Simulation summary

| formula | symmetry | system | measured | theory | remark | result |
|---|---|---|---|---|---|---|
| KCoCl3 | - | (10-10)-oriented slab, around 12 Å in thickness, indices relative to the ordered structure's axes | - | HISS | - | total magnetic moment per atom 0.6 μB/atom |
| YbPt3 | Pm-3m, #221 | - | - | HISS | - | calculated band gap E_g 0.0 eV |
| Sc4PdZnGa2 (11-20) | R-3m, #166 | film 11.7 angstroms in thickness | - | r2SCAN+D3(BJ)-ATM | - | electronic DOS in a window of about ±0.2 eV centered on the Fermi energy 0.610 states/eV per atom |
| Ag4Tl4S6TeSe | P1, #1 | - | - | PET-MAD-S 1.6 (machine-learned potential) | - | bulk modulus 48 GPa |
| In5AlN2As4 | P3m1, #156 | Si(As) center (site 1 of 4), substituted fraction x = 1/12 | - | r2SCAN+rVV10 | - | electronic DOS in a window of about ±0.4 eV centered on the Fermi energy 0.117 states/eV per atom |
| CdSnGeO5 | C2/c, #15 | V(Sn)^× center, 32-atom supercell, elemental reference states | - | PBEsol+D3(BJ) | doubtful: it includes the strain energy of another functional's geometry | defect formation enthalpy ΔH_f 11.6 eV |
| ordered Cd0.5Zn0.5S | Pmm2, #25 | O(i)^× center, simulation box of 24 atoms | - | TASK | - | calculated max. energy gap near E_F 2.647 eV; calculated electronic gap between occupied and empty levels 2.647 eV |
| CaMg6Zn6 | P6/mmm, #191 | - | - | GGA-PBEsol | - | electronic DOS in a window of about ±0.4 eV centered on the Fermi energy 0.307 states/eV per atom; Voigt–Reuss–Hill shear modulus 35.38 GPa; Young's modulus (Voigt–Reuss–Hill average) 87.03 GPa; second-order elastic constant C11 102.1 GPa; second-order elastic constant C12 36.49 GPa; second-order elastic constant C13 21.92 GPa |
| LaGa3 (010) | C2/m, #12 | film 10.6 angstroms in thickness | - | HSE | - | work function Φ 3.8 eV |
| Na5CuAs2 | C2/m, #12 | - | - | M06-HF | - | calculated band gap E_g 4.8 eV |
| TiMnIrGe | F-43m | (110) surface, 6.3 Å film | - | HSE | - | calculated band gap E_g 0.0 eV |
| In4GaTe4Se | Imm2, #44 | V(Te)^× center (site 1 of 4), 30-atom supercell, elemental reference states | - | PET-OMat-S (machine-learned potential) | - | defect formation enthalpy ΔH_f 1.3 eV |
| RbZnP (11-20) | P-6m2, #187 | film 6.1 angstroms in thickness | - | r²SCAN | - | ionisation energy 3.7 eV |
| B2 RhIn | - | - | volume 16.32 Å³/atom (diffraction) | SevenNet-l3i5 (machine-learned potential) | - | volume 17 Å³/atom |
| TiVCrMn | F-43m | (110) surface, 4.1 Å film | - | GGA-PBEsol | - | electronic DOS in a window of about ±0.2 eV centered on the Fermi energy 1.495 states/eV per atom |
| SrCaS2 | I41/amd | - | - | GGA-PBEsol | - | bulk modulus 57 GPa |
| SrZn3Ga9 | C2/m | Si substituting for Ga (site 1 of 5), 5.56% Si | - | HSE | - | electronic DOS in a window of about ±0.4 eV centered on the Fermi energy 0.301 states/eV per atom |
| Nb5Fe4Si4 | I4/m, #87 | Nb(Si)^× center, simulation box of 26 atoms | - | HISS | - | electronic DOS in a window of about ±0.4 eV centered on the Fermi energy 0.373 states/eV per atom |
| ScPdGe | P31m | Si substituting for Ge (next to 6 Pd and 3 Sc), 1 in 9 | - | r²SCAN | - | a-axis lattice constant 6.719 Å; unit-cell edge length c 3.921 Å; ⟨d_NN⟩ (dopant site, 9-fold coordination) 2.615 Å; relative variation of the volume per atom -0.592 % |
| IrTe5 (010) | C2/m, #12 | film 4.1 angstroms in thickness | - | DFT-LDA | - | calculated band gap E_g 0.0 eV |
| BaOsFeO6 | P312, #149 | Ar(i)^× center, simulation box of 27 atoms | - | r2SCAN+rVV10 | - | electronic DOS in a window of about ±0.4 eV centered on the Fermi energy 0.328 states/eV per atom; spin polarisation near the Fermi level -35.36 %; total magnetic moment per cell 9.955 μ_B; largest single-site spin moment (m_max) 3.944 μ_B |
| TaMoCo5Al | Amm2, #38 | Co(Mo)^× center, simulation box of 32 atoms | - | r2SCAN+rVV10 | doubtful: the cells may be in different spin or electronic states, so their differences needn't come from the stated change | electronic DOS in a window of about ±0.4 eV centered on the Fermi energy 0.689 states/eV per atom; spin polarisation near the Fermi level -13.56 %; total magnetic moment per cell 5.497 μ_B |
| Pd2Au2AgCu2 | C2/m | (001) surface, 11.8 Å film | - | BEEF-vdW | - | surface energy per unit area 1.2 J m⁻² |
| Sr2NbN3 | C2/c, #15 | Si(N) center (site 3 of 4), substituted fraction x = 1/12 | - | rev-vdW-DF2 | - | calculated electronic gap between occupied and empty levels 0.224 eV |
| RuSi7Ge8 | Cm, #8 | dopants on nearby sites | - | B1WC | - | calculated max. energy gap near E_F 0.509 eV; calculated electronic gap between occupied and empty levels 0.509 eV |
| MnTe | I-4m2 | Sb substituting for Te, 1 in 16 | - | GGA-PBEsol | doubtful | total magnetic moment per cell 0.244 μ_B; largest single-site spin moment (m_max) 4.107 μ_B |
| SrBiO2Br (010) | P21/m, #11 | film 6.4 angstroms in thickness | - | HSE | - | average distance from each atom to its closest neighbor 2.340 Å; min. internuclear distance 2.031 Å |
| Mg7AgSi4 | Cm, #8 | distant dopant pair | - | GGA-PBEsol | - | electronic DOS in a window of about ±0.4 eV centered on the Fermi energy 0.278 states/eV per atom |
| CrFe3Sb4 (10-10) | P-3m1, #164 | film 6.8 angstroms in thickness | - | GGA-PBEsol | - | total magnetic moment per atom 1.0 μB/atom |
| YbIn3 | Pm-3m | (111) surface, 13.2 Å film | - | HISS | doubtful: it includes the strain energy of another functional's geometry | surface energy per unit area 0.7 J m⁻² |
| BaMn2Bi2 (100) | I4/mmm, #139 | film 9.1 angstroms in thickness | - | MACE-MPA-0 (machine-learned potential) | not the ground state | surface energy per unit area 0.5 J m⁻² |
| HfZr2C3 (10-10) | P-3m1, #164 | film 14.2 angstroms in thickness | - | r2SCAN+rVV10+SOC | - | surface energy per unit area 4.2 J m⁻² |